| Formula | Symmetry | System | experiment | Method | Remark | Result |
|---|---|---|---|---|---|---|
| VSnSe3S | - | 2D sheet, biaxially strained in plane by -0.8% | - | RPBE | doubtful | workfunction 5.27 eV |
| SnSe2 | - | 2D sheet, -1.2% in-plane uniaxial strain perpendicular to the shortest lattice vector | - | DFT (PBE) | - | frequency of the lowest Γ-point optical mode (negative values denote imaginary frequencies) 104.0 1/cm |
| orthorhombic WMoCo2Al4 | Pmm2, no. 25 | under biaxial strain of +1% in the (001) plane | - | vdW-DF-cx | not the ground state | calculated energy band gap 0.00 eV |
| orthorhombic AuBiF4 | Cmmm, no. 65 | - | - | RPBE | doubtful: it relaxed to a cell whose proportions differ from the given one's by over 8% | frequency of the lowest Γ-point optical mode (negative values denote imaginary frequencies) -113.0 1/cm |
| Hf2Ti2CrN5 | Imm2 | - | - | MACE-MPA-0 (machine-learned potential) | - | E_form -1.51 eV atom⁻¹ |
| tetrataenite (NiFe) | - | - | - | DFT (PBEsol) | - | Drude plasma frequency for light polarized along c 6.373 eV; orientation-averaged ρλ product 6.976 10⁻¹⁶ Ω m²; resistivity–mean free path product in the basal plane 6.660 10⁻¹⁶ Ω m²; ρ × λ parallel to the c axis 7.708 10⁻¹⁶ Ω m² |
| monoclinic CoPt2NiSi4 | Pm, no. 6 | - | - | DFT-LDA | doubtful: it includes the strain energy of another functional's geometry | E_form -0.69 eV atom⁻¹ |
| tetragonal MnFe5Ni6 | P4/mmm, no. 123 | - | - | DFT (PBE) | - | electronic density of states near the Fermi level (within about 0.4 eV) 0.845 states/eV per atom; spin polarization near the Fermi level -11.38 %; maximum local spin moment 2.629 μB |
| rhombohedral Li4Cl3Br | R-3m, no. 166 | at 2 GPa | - | DFT (PBE) | - | calculated smallest direct gap 5.272 eV |
| tetragonal SrN2 | I4/mmm, no. 139 | - | - | DFT-LDA | - | atomic volume 14.3 Å3/atom |
| hexagonal Ta2NbN3 | P-6, no. 174 | (10-10)-plane biaxial strain: +2%, cell clamped out of plane | - | DFT (PBE) | doubtful: the average over energy may be far from the value at the Fermi level itself, and can even change the other way | electronic density of states near the Fermi level (within about 0.2 eV) 0.118 states/eV per atom |
| trigonal In2AlAsSb2 | P3m1, no. 156 | - | - | DFT (PBEsol) | - | E_form -0.10 eV atom⁻¹ |
| rhombohedral Sn2SSe | R-3m, no. 166 | - | - | TPSS | - | calculated energy band gap 0.00 eV |
| hexagonal W2CSi | P-6m2, no. 187 | - | - | DFT (PBEsol) | - | bulk modulus 301 GPa |
| Sb2Br2ClI3 | - | 2D sheet | - | PBE+D3 | - | E_form -0.68 eV atom⁻¹ |
| monoclinic ZrS2 | P21/c, no. 14 | under biaxial strain of -1.6% in the (010) plane | unstrained ZrS2 (P-3m1): band gap = 1.7 eV | GFN1-xTB (tight binding) | - | calculated energy band gap 0.72 eV |
| rhombohedral BiSb3Se3Te3 | R3m, no. 160 | under biaxial strain of -0.75% in the (001) plane | - | r2SCAN+D3(BJ) | - | unit-cell edge length a 4.147 Å; cell length c 60.62 Å; mass density 6.589 g/cm^3; mean nearest-neighbor separation 2.951 Å; shortest Bi–neighbor distance in the first coordination shell 3.016 Å; largest Bi–ligand distance in the first coordination shell 3.074 Å |
| cubic Cs2CdHgCl6 | Fm-3m, no. 225 | - | - | r2SCAN meta-GGA | - | calculated energy band gap 1.12 eV |
| Co3PtNi3 | R3m | +1% uniaxial strain along [0001] | - | PET-OMat-S (machine-learned potential) | - | atomic volume 11.8 Å3/atom |
| orthorhombic HfVSiGe | Pmm2, no. 25 | under biaxial strain of +2.4% in the (001) plane | - | DFT (PBEsol) | - | calculated energy band gap 0.00 eV |
| hexagonal LiRuN | P63mc, no. 186 | under biaxial strain of +0.8% in the (0001) plane | - | DFT (PBE) | - | strain energy 2.030 meV/atom; half-trace of the in-plane stress tensor (compression negative) 3.298 GPa |
| cubic Rb2CrF6 | Fm-3m, no. 225 | - | volume = 17.20 Å³/atom (diffraction) | DFT (PBE) | - | atomic volume 17.9 Å3/atom |
| hexagonal Sc5C3N | P63mc, no. 186 | at 3 GPa | - | DFT (PBEsol) | - | volume change -2.274 % |
| tetragonal Be12Mn | I4/mmm, no. 139 | - | - | r2SCAN+rVV10 | doubtful: it includes the strain energy of another functional's geometry | E_form -0.05 eV atom⁻¹ |
| tetragonal NiMo | P4/mmm, no. 123 | in the NiFe lattice | - | DFT (PBEsol) | - | mean nearest-neighbor separation 2.482 Å; average nearest-neighbor distance at the 12-coordinate Mo site 2.487 Å |
| rhombohedral InSbSe3 | R3m, no. 160 | under biaxial strain of +1.5% in the (0001) plane | - | r2SCAN+D3(BJ) | - | frequency of the lowest Γ-point optical mode (negative values denote imaginary frequencies) 44.17 1/cm |
| orthorhombic Ga2AlP3 | Cmc21, no. 36 | under biaxial strain of +2.4% in the (100) plane | - | DFT (PBEsol) | - | harmonic mean of the directional hole effective masses 0.289 m_0; strain energy 12.57 meV/atom; half-trace of the in-plane stress tensor (compression negative) 4.159 GPa |
| monoclinic Pb4SnS2Te3 | C2/m, no. 12 | under biaxial strain of -0.5% in the (001) plane | - | PET-OMat-S (machine-learned potential) | - | atomic volume 31.4 Å3/atom |
| monoclinic H2CdGeO4 | Pm, no. 6 | under biaxial strain of -1% in the (001) plane | - | SevenNet-l3i5 (machine-learned potential) | - | strain energy 1.235 meV/atom; half-trace of the in-plane stress tensor (compression negative) -2.135 GPa |
| cubic antiperovskite MgCNi3 | - | +0.8% [001] uniaxial strain | - | DFT (PBE) | - | mass density 6.303 g/cm^3; mean nearest-neighbor separation 2.068 Å; shortest Ni–neighbor distance in the first coordination shell 1.906 Å; largest Ni–ligand distance in the first coordination shell 1.925 Å; mean transverse normal strain -0.196 % |
| monoclinic InCu7O4 | C2/m, no. 12 | - | - | PBE+D3(BJ) | - | harmonic mean of the directional hole effective masses 1.411 m_0 |
| monoclinic In3PAs2 | C2, no. 5 | C2 chemical order, 56% hetero-pairs | In3PAs2 (alloy, F-43m): band gap = 0.7 eV (0 K, transmission edge and photoluminescence) | PBE0 | - | calculated energy band gap 1.30 eV |